Formula; Space group; System; measured; Method; Remark; Result
CoAs; Pnma; -; Debye temperature 397 K (orthorhombic MnP-type, single crystal, calorimetric, heat capacity); r2SCAN; -; elastic Debye temperature 460.1 K
monoclinic TaNb₂N₃; No. 12; -; -; WC; doubtful: it includes the strain energy of another functional's geometry; formation energy -1.30 eV/atom
ScInO3; R32; +2% biaxial strain in the (0001) plane; -; r2SCAN; doubtful; energy relative to the unstrained cell 9.895 meV/atom
monoclinic Zr₂As₃PS₁₂; No. 6; -; -; PET-MAD-S 1.6 (machine-learned potential); -; formation energy -0.66 eV/atom